Within r2SCAN, B2 ZrRu in Pm-3m is found to have a density of states within about 0.2 eV of the Fermi level of 0.258 states/eV per atom and a mean Fermi velocity of 7.448 10⁵ m/s.
hcp Cd in P63/mmc (+1.6% uniaxial strain along [0001]) was studied in PBEsol, where its density of states within about 0.2 eV of the Fermi level equals 0.215 states/eV per atom, its mean Fermi velocity equals 14.54 10⁵ m/s, its Drude plasma energy (mean over directions) equals 7.997 eV, its Drude plasma energy (in the basal plane) equals 7.861 eV, its Drude plasma energy (along c) equals 8.262 eV and its resistivity times mean free path, ρλ (mean over directions) equals 12.04 10⁻¹⁶ Ω m².
Within PBEsol, Sc2AlC2 (scandium aluminum carbide) in I4/mmm is found to have a density of states within about 0.2 eV of the Fermi level of 0.509 states/eV per atom, a shear modulus (Hill average) of 96.19 GPa, a Young's modulus (Hill average) of 234.0 GPa, an elastic constant C11 of 246.1 GPa, an elastic constant C12 of 82.01 GPa and an elastic constant C13 of 63.63 GPa.
SrSi in Cmcm (on the lattice of BaSi) was studied in r2SCAN, where its density of states within about 0.2 eV of the Fermi level equals 0.317 states/eV per atom, its Drude plasma energy (mean over directions) equals 2.254 eV and its resistivity times mean free path, ρλ (mean over directions) equals 46.84 10⁻¹⁶ Ω m².
Within LDA, Hf2Au in I4/mmm (+1.6% biaxial strain in the (001) plane) is found to have a density of states within about 0.2 eV of the Fermi level of 0.396 states/eV per atom and a mean Fermi velocity of 4.514 10⁵ m/s.
B2 CoAl in Pm-3m (at 10 GPa) was studied in PW91, where its density of states within about 0.2 eV of the Fermi level equals 0.404 states/eV per atom and its mean Fermi velocity equals 3.288 10⁵ m/s.
Within PW91, beta-lithium aluminide ([111] axis strained uniaxially by +3%) is found to have a density of states within about 0.2 eV of the Fermi level of 0.174 states/eV per atom, a mean Fermi velocity of 5.775 10⁵ m/s, a Drude plasma energy (mean over directions) of 3.067 eV, a Drude plasma energy (along c) of 3.538 eV, a resistivity times mean free path, ρλ (mean over directions) of 34.95 10⁻¹⁶ Ω m² and a resistivity times mean free path, ρλ (in the basal plane) of 43.38 10⁻¹⁶ Ω m².
Within LDA, platinum (+2.4% (001) biaxial strain, out-of-plane dimension fixed) is found to have a density of states within about 0.2 eV of the Fermi level of 1.857 states/eV per atom, a mean Fermi velocity of 4.160 10⁵ m/s, a Drude plasma energy (mean over directions) of 8.578 eV, a Drude plasma energy (in the basal plane) of 8.573 eV, a Drude plasma energy (along c) of 8.589 eV and a resistivity times mean free path, ρλ (mean over directions) of 3.537 10⁻¹⁶ Ω m². As measured, unstrained Pt (Fm-3m) has a plasma energy of 5.1 eV and a plasma energy of 5.15 eV (Drude fit by eye to infrared optical constants).
Within r2SCAN, TiMoN (titanium molybdenum nitride) in I41md is found to have a density of states within about 0.2 eV of the Fermi level of 0.678 states/eV per atom, a shear modulus (Hill average) of 103.4 GPa, a Young's modulus (Hill average) of 270.1 GPa, an elastic constant C11 of 434.2 GPa, an elastic constant C12 of 211.9 GPa and an elastic constant C13 of 152.7 GPa.
Within PBEsol, AlB2-type molybdenum diboride (in the NbB2 lattice) is found to have a density of states within about 0.2 eV of the Fermi level of 0.520 states/eV per atom, a mean Fermi velocity of 6.220 10⁵ m/s, a shear modulus (Hill average) of 135.2 GPa, a Young's modulus (Hill average) of 344.9 GPa, an elastic constant C11 of 494.6 GPa and an elastic constant C12 of 104.1 GPa. Experiment gives unstrained MoB2 (phase not stated) a Young's modulus of 569 GPa.
Within RPBE, NiGa2 in P-3m1 (on the lattice of NiAl2) is found to have a density of states within about 0.2 eV of the Fermi level of 0.431 states/eV per atom.
Within PBEsol, TiTaCN in P4/mmm is found to have a density of states within about 0.2 eV of the Fermi level of 0.340 states/eV per atom, a mean Fermi velocity of 7.960 10⁵ m/s, a shear modulus (Hill average) of 205.3 GPa, a Young's modulus (Hill average) of 507.6 GPa, an elastic constant C11 of 573.9 GPa and an elastic constant C12 of 248.5 GPa.
Within LDA (VWN), TiTaNb2 intermetallic in P4mm (in the TiTaMo2 lattice) is found to have a density of states within about 0.2 eV of the Fermi level of 1.527 states/eV per atom and a mean Fermi velocity of 4.095 10⁵ m/s.
YB6 in Pm-3m was studied in PBEsol, where its density of states within about 0.2 eV of the Fermi level equals 0.121 states/eV per atom, its shear modulus (Hill average) equals 80.13 GPa, its Young's modulus (Hill average) equals 208.9 GPa, its elastic constant C11 equals 470.9 GPa, its elastic constant C12 equals 30.87 GPa and its elastic constant C44 equals 34.24 GPa. When it is measured, the Young's modulus is 383 GPa.
B2 ScCd was studied in LDA, where its density of states within about 0.2 eV of the Fermi level equals 1.079 states/eV per atom, its mean Fermi velocity equals 3.203 10⁵ m/s, its shear modulus (Hill average) equals 36.50 GPa, its Young's modulus (Hill average) equals 95.75 GPa, its elastic constant C11 equals 103.9 GPa and its elastic constant C12 equals 75.14 GPa.
Within LDA, NbRuPtCu intermetallic in P4mm (in the NbRuPtAl lattice) is found to have a density of states within about 0.2 eV of the Fermi level of 0.946 states/eV per atom and a mean Fermi velocity of 3.783 10⁵ m/s.